First-principles data

compound & symmetry & system & lab value & method & remark & result \\
\hline
Pd3Ag & C2/m & - & - & r²SCAN & - & N(E) within ~0.4 eV of E$_{F}$ 1.242 states/eV per atom; Γ-point frequency of the computational cell's topmost phonon branch 212.9 1/cm \\
TaB2F8 & C2/m & - & - & HSE06+D3(BJ) & - & N(E) within ~0.4 eV of E$_{F}$ 0.254 states/eV per atom \\
Ca$_{2}$Co$_{2}$BSi & C2/m, No. 12 & - & - & HISS & - & N(E) within ~0.4 eV of E$_{F}$ 0.314 states/eV per atom \\
MnSn2 & I4/mcm & - & ordered moment 2.33 μB (for Mn, neutron diffraction) & PBEsol & - & N(E) within ~0.4 eV of E$_{F}$ 0.617 states/eV per atom; near-E$_{F}$ spin polarization -27.83 %; largest local magnetic moment (spin contribution) 2.244 μ_B \\
Nb$_{6}$RhAu & Pm$\bar{3}$, No. 200 & - & - & LDA & - & N(E) within ~0.4 eV of E$_{F}$ 0.988 states/eV per atom; Voigt–Reuss–Hill shear modulus 87.72 GPa; aggregate Young's modulus Y (VRH) 232.5 GPa; Γ-point frequency of the computational cell's topmost phonon branch 273.8 1/cm; ν$_{VRH}$ 0.325; v$_{L}$ (polycrystal) 5.618 km/s \\
AlBiO$_{2}$ & C2/m, No. 12 & - & - & r²SCAN & - & N(E) within ~0.4 eV of E$_{F}$ 0.135 states/eV per atom; Γ-point frequency of the computational cell's topmost phonon branch 609.6 1/cm \\
Ti$_{3}$Ta$_{2}$NbMn$_{3}$Ru$_{3}$ & Cmm2, No. 35 & - & - & HSE06 & - & N(E) within ~0.4 eV of E$_{F}$ 0.184 states/eV per atom \\
Sb3Al3N2As4 & P3m1 & - & - & HSE06 & - & N(E) within ~0.4 eV of E$_{F}$ 0.290 states/eV per atom \\
Ti3InC2 & P63/mmc & - & - & PBEsol & - & N(E) within ~0.4 eV of E$_{F}$ 0.323 states/eV per atom \\
YZrSb$_{2}$ & C2/m, No. 12 & - & - & BLYP & - & N(E) within ~0.4 eV of E$_{F}$ 0.518 states/eV per atom \\
VMo3Cu4Al4 & I4mm & - & - & r2SCAN+SOC & - & N(E) within ~0.4 eV of E$_{F}$ 0.441 states/eV per atom; mixing enthalpy with respect to P4/nmm VCuAl and P4/nmm MoCuAl 2.462 meV atom⁻¹ \\
Y$_{5}$Si$_{2}$O$_{12}$ & C2/m, No. 12 & - & - & PBEsol & - & N(E) within ~0.4 eV of E$_{F}$ 0.528 states/eV per atom; Voigt–Reuss–Hill shear modulus 81.22 GPa; aggregate Young's modulus Y (VRH) 211.0 GPa; ν$_{VRH}$ 0.299; v$_{L}$ (polycrystal) 7.489 km/s; transverse wave speed c$_{T}$ in a polycrystalline solid 4.011 km/s \\
Zr3HfTi2Ge2Si & Amm2 & - & - & r2SCAN+SOC & - & N(E) within ~0.4 eV of E$_{F}$ 0.621 states/eV per atom; mixing enthalpy with respect to P$\bar{6}$2m Zr$_{3}$Ti$_{3}$Ge$_{2}$Si and P$\bar{6}$2m Zr$_{3}$Hf$_{3}$Ge$_{2}$Si 7.151 meV atom⁻¹ \\
Ir$_{5}$Co & P4/mmm, No. 123 & - & - & LDA & - & N(E) within ~0.4 eV of E$_{F}$ 1.112 states/eV per atom; near-E$_{F}$ spin polarization -4.53 %; largest local magnetic moment (spin contribution) 1.109 μ_B \\
Dy2Pt2BiSb & P-4m2 & - & - & HSE06 & - & N(E) within ~0.4 eV of E$_{F}$ 0.510 states/eV per atom; near-E$_{F}$ spin polarization -79.91 %; largest local magnetic moment (spin contribution) 5.043 μ_B \\
BeZnPb$_{2}$SbPAs$_{2}$ & P1, No. 1 & - & - & optB86b-vdW & - & N(E) within ~0.4 eV of E$_{F}$ 0.150 states/eV per atom \\
pyrochlore Lu$_{2}$V$_{2}$O$_{7}$ & - & - & ordered moment 0.97 μB (powder, for V, 5 K, SQUID saturation moment per V) & AM05 & - & N(E) within ~0.4 eV of E$_{F}$ 0.484 states/eV per atom; near-E$_{F}$ spin polarization 97.86 %; largest local magnetic moment (spin contribution) 0.974 μ_B \\
9R-BaRuO$_{3}$ & R$\bar{3}$m, No. 166 & ε = -3.6% along [11$\bar{2}$0], all other strain components zero & - & PBEsol & doubtful: the average over energy may be far from the value at the Fermi level itself, and can even change the other way & N(E) within ~0.4 eV of E$_{F}$ 0.573 states/eV per atom \\
NbNi & P4/nmm, No. 129 & - & - & WC & - & N(E) within ~0.4 eV of E$_{F}$ 0.728 states/eV per atom \\
FeB-type HfSi & - & - & - & LDA & - & N(E) within ~0.4 eV of E$_{F}$ 0.282 states/eV per atom \\
Nb4Ta4SiGe3 & Amm2 & - & - & HSE03 & doubtful & N(E) within ~0.4 eV of E$_{F}$ 0.442 states/eV per atom \\
CeCuAl$_{3}$ & Fmm2, No. 42 & - & CeCuAl3 (I4mm): ordered moment 0.28 μB (for Ce, the largest in an amplitude-modulated structure, below 2.7 K, by neutron diffraction, on a single crystal) & MS-PBEl & - & N(E) within ~0.4 eV of E$_{F}$ 1.038 states/eV per atom; near-E$_{F}$ spin polarization 69.34 %; largest local magnetic moment (spin contribution) 0.732 μ_B \\
Y$_{2}$CuAgSn & Pm, No. 6 & - & - & GAM & doubtful: it relaxed to a cell whose proportions differ from the given one's by over 8% & N(E) within ~0.4 eV of E$_{F}$ 0.735 states/eV per atom; mixing enthalpy with respect to Cmmm Y$_{2}$Cu$_{2}$Sn and Cmmm Y$_{2}$Ag$_{2}$Sn 19.44 meV atom⁻¹ \\
PbGeSi & P$\bar{1}$, No. 2 & - & - & LAK & - & N(E) within ~0.4 eV of E$_{F}$ 0.087 states/eV per atom \\
SrPd$_{5}$ & P6/mmm, No. 191 & - & - & LDA & - & N(E) within ~0.4 eV of E$_{F}$ 0.875 states/eV per atom \\
Pd$_{10}$CoNi & I4/mmm, No. 139 & - & - & PBEsol & - & N(E) within ~0.4 eV of E$_{F}$ 1.488 states/eV per atom; near-E$_{F}$ spin polarization -28.80 %; Voigt–Reuss–Hill shear modulus 71.86 GPa; aggregate Young's modulus Y (VRH) 193.1 GPa; elastic tensor component C$_{11}$ 264.5 GPa; elastic tensor component C$_{12}$ 179.0 GPa \\
Ca$_{3}$LaFe$_{4}$C$_{4}$ & I4mm, No. 107 & under biaxial strain of -0.5% in the (100) plane & - & optB88-vdW & - & N(E) within ~0.4 eV of E$_{F}$ 0.774 states/eV per atom \\
HfRu$_{4}$VN$_{6}$ & P3m1, No. 156 & - & - & LDA & - & N(E) within ~0.4 eV of E$_{F}$ 0.533 states/eV per atom \\
Hf$_{6}$Nb$_{2}$CrIn$_{3}$ & Cmmm, No. 65 & - & - & PBEsol & - & N(E) within ~0.4 eV of E$_{F}$ 0.870 states/eV per atom; Voigt–Reuss–Hill shear modulus 54.87 GPa; aggregate Young's modulus Y (VRH) 143.1 GPa; Γ-point frequency of the computational cell's topmost phonon branch 201.9 1/cm; mixing enthalpy with respect to P4/mmm Hf$_{2}$CrIn and P4/mmm Hf$_{2}$NbIn 15.29 meV atom⁻¹; ν$_{VRH}$ 0.304 \\
Mg$_{3}$Hf$_{5}$Zr & Cm, No. 8 & - & - & LDA & - & N(E) within ~0.4 eV of E$_{F}$ 0.727 states/eV per atom \\
CuTi2Sb3 & P-4m2 & - & - & HSE06 & - & N(E) within ~0.4 eV of E$_{F}$ 0.478 states/eV per atom \\
ScTiCo$_{2}$ & I4/mmm, No. 139 & - & - & r²SCAN & doubtful & N(E) within ~0.4 eV of E$_{F}$ 0.405 states/eV per atom; near-E$_{F}$ spin polarization 57.23 %; largest local magnetic moment (spin contribution) 1.258 μ_B \\